DFT results

DD-r²SCANH gives S5SeSnZr2 [P3m1, #156] a computed Eg^dir of 2.010 eV.

DFT (PBEsol) gives Sc2N [P63mc] (+2.4% biaxial strain in the (11-20) plane) a DOS within ~0.2 eV of EF of 0.885 states/eV per atom, a strain energy Es of 12.43 meV atom⁻¹ and a ⟨σ∥⟩ (tension positive) of 5.015 GPa.

DFT (PBEsol) gives fcc Cu ([001] axis strained uniaxially by -2%) a 300 K lattice-scattering resistivity in the basal plane of 1.638 micro-ohm cm, a phonon-limited resistivity along the c axis at 300 K of 1.654 micro-ohm cm, a total EPC strength λ of 0.119 and an electron mean free path λ (300 K) of 41.10 nm. When unstrained Cu (Fm-3m) is measured, the resistivity is 1.724 μΩ cm (293 K) and the electron–phonon coupling constant is 0.13 (average over Fermi surface). When unstrained Cu (fcc, Fm-3m) is measured, the resistivity is 1.724 μΩ cm.

optB88-vdW predicts that IrO2 [P42/mnm] (+1.5% uniaxial strain along [001]) has a V/N of 11.0 Å3/atom. As measured, unstrained IrO2 (P42/mnm) has a volume of 10.68 Å³/atom (diffraction).

DFT (PBEsol) predicts that TiPd2Sn [I4/mmm] has a ΔEf of -0.65 eV per atom.

DFT (PBEsol) predicts that Ag2Al3Cu [Pm, #6] has a bulk modulus of 108 GPa.

DFT (PBEsol) predicts that Mg2Cd2SSe3 [P3m1] has a directionally averaged hole effective mass (harmonic mean) of 0.386 m0, a Hill-averaged shear modulus GH of 15.23 GPa, a Young's modulus (Voigt–Reuss–Hill average) of 41.61 GPa, an elastic tensor component C11 of 73.63 GPa and an elastic tensor component C12 of 44.19 GPa.

DFT (PBEsol) predicts that gamma-Ge3N4 [Fd-3m, #227] (+2% [001] uniaxial strain, lateral dimensions fixed) has an axial stress under uniaxial loading (tensile positive) of 7.130 GPa.

r2SCAN meta-GGA predicts that Ca2La4NOPb2 [I4/mmm, #139] (cell parameters taken from Ca2La4Sn2ON) (remark: without LO-TO splitting) has a top zone-centre optical mode of 339 1/cm.

HSE06 hybrid DFT gives Cd4S2SeTe [P4mm, #99] a DOS within ~0.2 eV of EF of 0.065 states/eV per atom.

DFT (PBEsol) predicts that Nb3MoRu2 [Cmmm] (remark: without LO-TO splitting) has a top zone-centre optical mode of 254 1/cm.

PET-OMat-S (machine-learned potential) gives Ir7Ti [Fm-3m, #225] (-2% (001) biaxial strain) a V/N of 14.2 Å3/atom.

HSE06 hybrid DFT gives C [Fd-3m] a computed VBM–CBM gap of 5.36 eV. Measurements on C (Fd-3m) find a band gap of 5.4 eV (diamond, 0 K).

TM predicts that Ru4TiY3 [P4/mmm, #123] (remark: doubtful) has a DOS within ~0.2 eV of EF of 0.682 states/eV per atom.

HSE06 hybrid DFT predicts that TaRh2 [P-1] has a computed VBM–CBM gap of 0.00 eV.

HSE06 hybrid DFT gives SiC2N4 [Pn-3m] (at 1 GPa) a computed Eg^dir of 5.578 eV.

rev-vdW-DF2 gives BaSi2SnZn [I-4m2, #119] (cell parameters taken from BaZnAlSi2) a DOS within ~0.2 eV of EF of 0.479 states/eV per atom.

AK13 predicts that AsHNaRb [P3m1, #156] has a me* of 0.82 m0.

DFT (PBEsol) predicts that ordered Sc0.5In0.5N [Pmmn, #59] has a V/N of 11.9 Å3/atom.

BEEF-vdW gives AlMo [Cm, #8] (cell parameters taken from VAl) a DOS within ~0.2 eV of EF of 0.686 states/eV per atom.

r²SCAN+rVV10 gives L12 Ni3Fe [Pm-3m] a net magnetic moment μ of 1.32 μB per atom. Experiment gives Ni3Fe (Pm-3m) a saturation moment per atom of 1.2 μB (Cu3Au type, ordered, approximate).

HSE06 hybrid DFT predicts that Al4Ge3Mn4Si [I4mm, #107] (remark: doubtful) has a V/N of 16.2 Å3/atom.

DFT (PBEsol) predicts that KMg2GaO4 [I-42m] has a ΔEf of -2.20 eV per atom.

r²SCAN+D3(BJ)-ATM gives AsAuO4 [C2/c, #15] a ΔEf of -0.82 eV per atom.

r2SCAN meta-GGA predicts that InAlB2Sb2P2 [Pmm2] (remark: doubtful: the cell and its end members may not have kept one structure) has an InAlB2P4–InAlB2Sb4 mixing energy (Pmm2 endmembers as reference) of 58.77 meV atom⁻¹.

PBEsol+D3 predicts that CsAgHgSe2 [I-4m2] (remark: doubtful: the gap is so narrow that the bands may be crossed or inverted) has a computed Eg^dir of 0.111 eV.

MACE-MPA-0 (machine-learned potential) predicts that CdHgZn2Se4 [P-42m] (+3% shear strain between [110] and [001]) (remark: without LO-TO splitting) has a top zone-centre optical mode of 185 1/cm.

r²SCAN+SOC gives HfPtRh [Imm2, #44] a computed VBM–CBM gap of 0.00 eV.

r2SCAN meta-GGA gives Sc2Te [I4/mmm] (-3% biaxial strain in the (001) plane) a DOS within ~0.2 eV of EF of 0.794 states/eV per atom, a strain energy Es of 18.81 meV atom⁻¹ and a ⟨σ∥⟩ (tension positive) of -4.742 GPa.

DFT (PBEsol) predicts that BaF6Ti [R-3m, #166] ([11-20] axis strained uniaxially by -1.2%) has a computed VBM–CBM gap of 4.54 eV.

r2SCAN meta-GGA predicts that InAl4As3Bi2 [Imm2] has a transverse elastic wave velocity in the polycrystal of 2.502 km s⁻¹ and a Debye temperature from elastic constants of 274.8 K.

DFT (PBEsol) gives LaPd2Sn [R-3m, #166] a (ρλ)_avg over directions of 11.22 10⁻¹⁶ Ω m², a ρλ figure of merit for basal-plane transport of 10.10 10⁻¹⁶ Ω m², a product of resistivity and electron mean free path along the c direction of 14.45 10⁻¹⁶ Ω m², a Poisson's ratio νH in the Hill approximation of 0.333, a longitudinal sound velocity vl (polycrystalline) of 3.736 km s⁻¹ and a transverse elastic wave velocity in the polycrystal of 1.870 km s⁻¹.